First-principles data

## NiTiLa2O6 [Fm-3m, No. 225]
LDA results
largest on-site spin moment: 1.513 μB
experiment: NiTiLa2O6 (P21/c): ordered moment 2.05 μB (for Ni, 1.5 K, neutron powder diffraction)

## PdZrCu2 [P4/mmm, No. 123]
PBE results
remark: doubtful: it includes the strain energy of another functional's geometry
ΔH_f: -0.11 eV atom⁻¹

## VTa2N3 [P-6m2]
PBEsol results
remark: doubtful
density of states within about 0.2 eV of the Fermi energy: 0.079 states/eV per atom

## TiZrBa2O6 [Fm-3m, No. 225]
PBE results
V/N: 14.1 Å³ per atom

## GeSiO4 [Cmmm, No. 65]
CHGNet 0.3.0 (machine-learned potential) results
V/N: 8.9 Å³ per atom

## SnHfCa2O6 [P4/mmm, No. 123]
rSCAN results
calculated direct gap E_g,dir: 4.050 eV

## NaZnCO3F [P-6m2], at 6 GPa
r2SCAN results
V/N: 10.5 Å³ per atom

## CuAu-ordered Ga2PAs [P-4m2]
GW (G0W0@PBE) results
calculated direct gap E_g,dir: 1.728 eV
experiment: GaP0.5As0.5 (alloy, F-43m): smallest direct gap 2.04 eV (polycrystal, 1e+17 carriers per cm³, 300 K, electroreflectance)

## Co4Ir2NbW [Amm2, No. 38]
PET-OMat-S (machine-learned potential) results
Hill-averaged shear modulus G_H: 139.2 GPa
Young's modulus (Voigt–Reuss–Hill average): 355.0 GPa
VRH Poisson's ratio: 0.275
longitudinal wave velocity of the polycrystalline aggregate: 5.598 km s⁻¹
aggregate shear-wave velocity V_S: 3.120 km s⁻¹
θ_D^el: 439.7 K

## In2GaSb2As [Imm2]
PBE results
frequency of the lowest Γ-point optical mode (negative values denote imaginary frequencies): 39.94 cm⁻¹

## SnAu2InAg [P3m1, No. 156], under 6 GPa
PBE results
volume strain ε_V: -7.144 %

## SnVS3Se [P3m1], at 6 GPa
r2SCAN+rVV10 results
density of states within about 0.2 eV of the Fermi energy: 0.280 states/eV per atom
spin polarization near the Fermi level: -20.63 %
largest on-site spin moment: 1.027 μB

## AlB5N4P2 [Amm2]
rev-vdW-DF2 results
calculated band-gap energy: 0.00 eV

## silicon, under 1.5 GPa
LDA results
lattice parameter along the a axis: 5.373 Å
mass density: 2.405 g/cc
average nearest-neighbor distance: 2.327 Å
average distance from the Si site to its 4 nearest neighbors: 2.327 Å
experiment: Si (diamond type, Fd-3m) at ambient pressure: density 2.33 g/cm³; Si (diamond, Fd-3m) at ambient pressure: a = 5.43 Å (300 K)

## Tl3FeF6 [Fm-3m]
PBE+U results
net magnetic moment μ: 0.00 μB/atom

## CSi9 [I-4]
LDA results
calculated direct gap E_g,dir: 1.026 eV

## TiMoN2 [P63/mmc]
r2SCAN results
V/N: 9.8 Å³ per atom

## barium antimonate [P-31m, No. 162]
RPBE results
V/N: 17.2 Å³ per atom
experiment: volume 15.59 Å³/atom (294 K, diffraction)

## Pb2CaSrSe6 [I-42m, No. 121]
PBEsol results
remark: doubtful
density of states within about 0.2 eV of the Fermi energy: 0.145 states/eV per atom

## NiPdGeSi [Pmn21, No. 31], +0.5% equibiaxial strain in (100)
PET-OMat-S (machine-learned potential) results
E_strained − E_unstrained: 0.214 meV per atom
mean biaxial stress (tension positive): 0.500 GPa

## Zn4TeSSe2 [P3m1, No. 156], -1% equibiaxial strain in (0001)
LDA results
remark: doubtful: the gap is so narrow that the bands may be inverted
reciprocal of the direction-averaged inverse hole effective mass: 0.255 mₑ

## ReMoN2O2 [Pc]
PBE results
lattice parameter along the a axis: 5.014 Å
b-axis lattice constant: 4.791 Å
length of lattice vector c: 5.230 Å
mass density: 9.325 g/cc
average nearest-neighbor distance: 2.017 Å
conventional-cell β: 104.1 deg

## wurtzite GaSb [P63mc], at 2 GPa
r2SCAN results
lattice parameter along the a axis: 4.270 Å
length of lattice vector c: 7.050 Å
mass density: 5.712 g/cc
average nearest-neighbor distance: 2.622 Å
experiment: GaSb (zincblende, F-43m) at ambient pressure: density 5.62 g/cm³

## TiGe [F-43m]
PBE results
calculated band-gap energy: 0.26 eV